Calculated properties

With DFT-PBEsol, we obtain for the (0001) surface of InGaO3 (R-3) (18.8 Å film) an ionization energy of 6.23 eV.
With DFT-PBEsol, we obtain for a neutral Li interstitial in Cd5S2SeTe2 (Cm) (30-atom cell, from the pure elements) a defect formation energy of -0.46 eV.
Calculations on H incorporated on the O sublattice in α-SnO (P4/nmm) (5% H-doped, under -0.75% (001) epitaxial strain) with PBEsol+D3(BJ) yield a density of states within about 0.4 eV of the Fermi level of 0.076 states/eV per atom.
Calculations on AlFe₃Co₂Ni₂ (I4mm) with DFT-PBEsol yield a net moment of 1.49 μB/atom.
Calculations on a (110)-oriented beta-HgS surface (slab thickness = 8.3 Å) with DFT-PBEsol yield a mean distance to the nearest neighbour of 2.480 Å, a distance between the film's outermost nuclei of 6.614 Å and a shortest distance between two atoms of 2.477 Å.
With DFT (LDA), we obtain for a (010)-oriented Mg₄CdO₅ surface (Immm) (slab thickness = 4.3 Å) a calculated smallest direct gap of 2.260 eV.
Calculations on Au incorporated on the Pd sublattice in pyrite-type PdAs₂ (1 out of 8) with DFT-r2SCAN yield a lattice constant a of 6.052 Å, a mean distance from the doped site to its 6 nearest neighbours of 2.583 Å and a change in volume per atom of 1.203 %.
Calculations on a (0001)-oriented FeCo₂ surface (P-3m1) (slab thickness = 18.5 Å) with DFT-PBE yield a work function of 4.99 eV.
Calculations on a (100)-oriented rutile-type ZrO₂ surface (slab thickness = 9.8 Å) with SCAN (remark: doubtful: it includes the strain energy of another functional's geometry) yield a surface energy of 1.34 J/m2. In experiments on ZrO2 (monoclinic, P21/c), the mean surface energy is 1.9 J/m² (surface enthalpy, derived from experimental data).
With PET-MAD-S 1.6 (machine-learned potential), we obtain for a sheet of Hf₃SnSe₈ (P-3m1) (1 ML) (remark: doubtful: it includes the strain energy of another functional's geometry) an energy of formation of -1.22 eV/atom.
Calculations on TiWBSe (P-6m2) with DFT-PBEsol yield a density of states within about 0.4 eV of the Fermi level of 0.433 states/eV per atom.
With DFT-PBE, we obtain for the (11-20) surface of Cs2O (R-3m) (10.7 Å film) a mean distance to the nearest neighbour of 2.705 Å, a distance between the film's outermost nuclei of 8.839 Å and a shortest distance between two atoms of 2.584 Å.
With DFT-PBE, we obtain for the (11-20) surface of In2PSb (R3m) (6.7 Å film) an ionization energy of 4.86 eV.
With BLYP, we obtain for the (010) surface of PtNiCu2 (Cm) (7.9 Å film) a net moment of 0.14 μB/atom.
Calculations on a (100)-oriented Ag₂InGaSe₄ surface (I-4) (slab thickness = 12.0 Å) with DFT-r2SCAN yield a calculated smallest direct gap of 0.904 eV. In experiments on bulk AgGa0.5In0.5Se2 (alloy, I-42d), the band gap is 1.4 eV (optical transmission edge).
Calculations on a sheet of CdSiS3 (P3m1) (1 layer) with r2SCAN+D3(BJ) yield a density of states at the Fermi level of 0.311 states/eV per atom.
Calculations on Al3PSb2 (Imm2) with LAK yield a calculated smallest direct gap of 1.400 eV.
With DFT-r2SCAN, we obtain for a (10-10) film of Sc₂VN₃ (~8 Å thick ({211} of the parent cubic lattice), outermost Sc replaced by In) a net moment of 0.13 μB/atom.
Calculations on C incorporated on the N sublattice (site 3 of 3) in Hf₃Zr₂N₅ (Immm) (10% C doping) with revPBE yield a density of states within about 0.4 eV of the Fermi level of 0.292 states/eV per atom.
Calculations on HfWN2O2 (Pc) with DFT-PBEsol yield a mean distance from Hf to its 7 nearest neighbours of 2.153 Å.
Calculations on the (100) surface of Mg4ZnS5 (C2/m) (21.2 Å film) with DFT-PBE yield a surface energy of 1.08 J/m2.
With DFT-PBEsol, we obtain for a neutral In vacancy in InAlN2 (P3m1) (36-atom cell) a mean outward shift of the defect site's first shell of neighbours of 0.041 Å and a largest shift of a host atom of 0.226 Å.
With DFT-r2SCAN, we obtain for a (101)-oriented φ-AgIn₂ surface (slab thickness = 11.1 Å) (remark: doubtful) a density of states within about 0.2 eV of the Fermi level of 0.368 states/eV per atom.
With DFT-PBE, we obtain for TiTaC (Imma) a density of states within about 0.4 eV of the Fermi level of 0.625 states/eV per atom.
Calculations on a (001)-oriented FeMoSi₂ surface (P2₁) (slab thickness = 9.4 Å) with DFT-PBEsol yield a density of states within about 0.2 eV of the Fermi level of 0.932 states/eV per atom, a spin polarisation near the Fermi level of -11.85 % and a largest spin moment on one atom of 1.380 μB.
With DFT-PBEsol, we obtain for N incorporated on the O sublattice (6-fold site) in Sr₂ZrSnO₆ (I4/m) (16.7% N doping) a net spin moment of the cell of 1 μB and a largest spin moment on one atom of 0.499 μB.
Calculations on a (010)-oriented K₂Au₂GeSe₄ surface (Fddd) (slab thickness = 7.0 Å) with DFT-PBE yield an ionization energy of 5.11 eV.
Calculations on a sheet of ScGe₂SbSe₅ (P3m1) (2-layer stack) with DFT (LDA) (remark: doubtful) yield a work function of 4.16 eV.
Calculations on a (001)-oriented FeSi-type OsSi surface (slab thickness = 9.6 Å) with LAK yield a calculated band gap of 0.00 eV. In the lab, bulk OsSi (cubic, P213) shows a band gap of 0.34 eV.
With DFT (LDA), we obtain for a neutral F interstitial in Hf3GeO8 (P-43m) (24-atom cell, from the pure elements) (remark: doubtful: it includes the strain energy of another functional's geometry) a defect formation energy of 0.13 eV.
Calculations on the (11-20) surface of TiAl (P-6m2) (8.5 Å film) with DFT (LDA) yield a work function of 3.62 eV.
With DFT (LDA), we obtain for Bi incorporated on the Se sublattice (site 1 of 3) in W₃MoS₅Se₃ (Cm) (1 out of 6) a calculated widest gap near the Fermi level of 0.614 eV and a calculated gap between filled and empty levels of 0.000 eV.